FeNi4Pd4 [I4/mmm, tetragonal], +3% biaxial strain in the (110) plane, other dimensions held by BEEF-vdW => D(E) averaged from about 0.2 eV below to about 0.2 eV above EF 1.105 states/eV per atom, spin polarisation near the Fermi level -73.50 %, largest single-site spin moment (m_max) 3.206 Bohr magnetons
AlCo [Pnma, orthorhombic] by BEEF-vdW => atomic volume 12.1 Å^3/atom
Ti2Ni3Cu3 [R32] by GGA-PBEsol => calculated E_gap 0.00 eV
Ag2Al4PtRh [P4mm, tetragonal] by GGA-PBEsol => volumetric mass density 8.696 g cm⁻³, average nearest-neighbour interatomic distance 2.645 Å, lattice parameter a 3.043 Å, c 12.82 Å, average Rh-site bond length (8 nearest neighbors) 2.581 Å
Mg3AlB8 [P6/mmm] by PET-MAD-S 1.6 (machine-learned potential) (remark: without LO-TO splitting) => highest Γ-point phonon frequency 790 cm^-1
CaCoGa6 [P4/mmm, tetragonal] by MACE-MPA-0 (machine-learned potential) (remark: without LO-TO splitting) => highest Γ-point phonon frequency 243 cm^-1
Al2Co3Cu [Cm, monoclinic] by GGA-PBEsol => atomic volume 11.5 Å^3/atom
TaMo4Se10 [P1], at 3 GPa by GFN1-xTB (tight binding) => D(E) averaged from about 0.4 eV below to about 0.4 eV above EF 0.596 states/eV per atom
ZnTa2O6 [P42/mnm] by vdW-DF2 (remark: doubtful: it includes the strain energy of another functional's geometry) => ΔHf -2.83 eV/atom
Y3PdIn5 [P-62m], +0.75% uniaxial strain along [1-100] by r²SCAN => atomic volume 24.1 Å^3/atom
GeSiSn2 [R-3m, rhombohedral] by GGA-PBEsol => D(E) averaged from about 0.2 eV below to about 0.2 eV above EF 0.162 states/eV per atom
As3Ba2Pd2Pt2 [I-4m2, tetragonal], on the lattice of Ba2Pt2Pd2P3 by HSE => calculated E_gap 0.00 eV
RbInBiH [P3m1] by GGA-PBEsol => elastic constant C44 11.82 GPa, Hill-averaged Poisson ratio 0.256, speed of sound (longitudinal, polycrystalline) 2.495 km s⁻¹, isotropic aggregate VS 1.430 km s⁻¹, Debye characteristic temperature from elastic data 151.9 K
AlMgPd6 [P4/mmm, tetragonal] by GGA-PBEsol => lowest zone-center optical phonon frequency (negative if imaginary) 93.33 cm^-1
C54 TiGe2 [Fddd], +2% uniaxial strain along [100] by r²SCAN => lattice parameter a 5.146 Å, lattice constant b 8.620 Å, c 8.691 Å, volumetric mass density 6.655 g cm⁻³, average nearest-neighbour interatomic distance 2.618 Å, shortest bond length from Ge to its first coordination sphere 2.618 Å; vs experiment: TiGe2 (Fddd): a = 8.618, b = 5.037, c = 8.796 Å (powder XRD, on the paper's own axes); unstrained TiGe2 (TiSi2 type, Fddd): density 6.69 g/cm³ (X-ray)
C2H12Ga2N2 [P21/c], +2.25% shear strain between [001] and [010] by rVV10 => average electron effective mass 1.00 m0
C6Cl2N2S4 [P21/c, monoclinic], at 6 GPa by HSE06+D3(BJ) => average electron effective mass 0.84 m0
BrINa2 [Imma, orthorhombic] by HSE => calculated E_gap 4.53 eV
C4MoSi2Ta [P3m1, trigonal], P3m1 order with 40% unlike pairs by PBEsol+DMFT => calculated E_gap 0.00 eV
T1-phase sodium metaniobate by GGA-PBEsol (remark: doubtful) => average electron effective mass 0.45 m0
Cu7Ni5 [P3m1, trigonal], at 1.5 GPa by SOGGA => D(E) averaged from about 0.4 eV below to about 0.4 eV above EF 0.937 states/eV per atom, spin polarisation near the Fermi level -34.10 %, largest single-site spin moment (m_max) 0.457 Bohr magnetons
InMg4Pd3 [P4/mmm, tetragonal] by GGA-PBEsol => lowest zone-center optical phonon frequency (negative if imaginary) 66.82 cm^-1
C26H8Br2F14N2O4 [P-1, triclinic] by OFR2 (remark: doubtful) => average electron effective mass 3.91 m0
Sc6Ru3Pd2 [Immm] by SevenNet-l3i5 (machine-learned potential) => atomic volume 18.7 Å^3/atom